First-principles data

[r2SCAN meta-GGA] Nb2CIn MAX phase (remark: without LO-TO splitting): maximum zone-center phonon frequency (no LO-TO splitting) = 625 cm⁻¹
[PET-OMAD-S (machine-learned potential)] trigonal lithium niobate (remark: without LO-TO splitting): maximum zone-center phonon frequency (no LO-TO splitting) = 864 cm⁻¹; vs expt.: LiNbO3 (R-3): highest zone-centre phonon = 738 cm⁻¹ (powder, Raman scattering)